SnMoSe4, Br substituting for Se (next to 2 Mo and 1 Sn) in a sheet, 1 in 24; r2SCAN meta-GGA; lattice constant a 3.513 Å; lattice constant b 6.571 Å; height between the outermost atoms 4.130 Å; change in area per atom 1.647 %
WMoS3Se (P-3m1, No. 164); r²SCAN+D3(BJ); lattice constant a 3.199 Å; lattice constant c 25.11 Å
HfSSe (P1), As substituting for Se (site 1 of 5), 1 in 10; r²SCAN+D3(BJ); lattice constant a 3.682 Å; lattice constant b 6.970 Å; lattice constant c 14.28 Å; mean distance from the doped site to its 3 nearest neighbours 2.661 Å; change in volume per atom -1.383 %
Hf2Zr2S7Se (P3m1); r²SCAN+D3(BJ); lattice constant a 3.665 Å; lattice constant c 23.61 Å
GaAl3As2Sb2 (P-4m2, No. 115), point defect Si_Ga, 1 of 4 replaced; r2SCAN meta-GGA; lattice constant a 4.199 Å; lattice constant c 11.74 Å; mean distance from the doped site to its 4 nearest neighbours 2.611 Å; change in volume per atom 0.019 %
La2Y2Lu2O9 (P-3m1), Zr substituting for Y, 1 in 6; HSE06 hybrid DFT; lattice constant a 3.716 Å; lattice constant c 17.75 Å; mean distance from the doped site to its 7 nearest neighbours 2.195 Å; change in volume per atom -0.239 %
YScO4 (Cm, No. 8), point defect Lu_Y, 1 of 4 replaced; GGA-PBEsol; lattice constant a 6.658 Å; lattice constant b 3.524 Å; lattice constant c 5.880 Å; mean distance from the doped site to its 7 nearest neighbours 2.250 Å; change in volume per atom -0.763 %
HfTiZr4N2 (C2/m, No. 12); r2SCAN meta-GGA; lattice constant a 5.388 Å; lattice constant b 9.915 Å; lattice constant c 3.338 Å; density 7.343 g/cm³; mean distance to the nearest neighbour 2.175 Å; mean distance from Hf to its 2 nearest neighbours 2.176 Å
Mg2InSbO6 (R3); HSE06 hybrid DFT; lattice constant a 5.239 Å; lattice constant c 14.09 Å
Pd7B3 (P63mc), P substituting for B, 1 in 12; r2SCAN meta-GGA; lattice constant a 7.704 Å; lattice constant c 4.901 Å; mean distance from the doped site to its 6 nearest neighbours 2.319 Å; change in volume per atom 1.690 %
rhombohedral BaTiO3 (R3m), Sr substituting for Ti, 1 in 7; GGA-PBEsol; lattice constant a 5.754 Å; lattice constant c 7.086 Å; mean distance from the doped site to its 6 nearest neighbours 2.319 Å; change in volume per atom 6.694 %
Ag3BiTe4 (C2/m, No. 12), point defect Sb_Te (next to 4 Ag and 2 Bi), 1 of 12 replaced; r2SCAN meta-GGA; lattice constant a 11.78 Å; lattice constant b 8.501 Å; lattice constant c 4.439 Å; mean distance from the doped site to its 6 nearest neighbours 3.000 Å; change in volume per atom -0.562 %
Ca6PtO8 (Fm-3m, No. 225), point defect N_O (6-fold site), 1 of 32 replaced; GGA-PBEsol; lattice constant a 9.426 Å; mean distance from the doped site to its 6 nearest neighbours 2.360 Å; change in volume per atom 0.495 %
YPdAu4 (R3m), Cd substituting for Au (6-fold site), 25% Cd; r2SCAN meta-GGA; lattice constant a 5.561 Å; lattice constant c 13.18 Å; mean distance from the doped site to its 6 nearest neighbours 2.762 Å; change in volume per atom 1.713 %
zinc silicate phase II; r2SCAN meta-GGA; lattice constant a 7.021 Å; lattice constant c 6.454 Å [experiment: a = 7.007, c = 6.464 Å (diffraction structure refinement)]
ScHfPd6 (P4/mmm, No. 123), point defect Cd_Pd (next to 4 Hf and 8 Pd), 1 of 24 replaced; r2SCAN meta-GGA; lattice constant a 4.017 Å; lattice constant c 7.862 Å; mean distance from the doped site to its 12 nearest neighbours 2.842 Å; change in volume per atom 0.909 %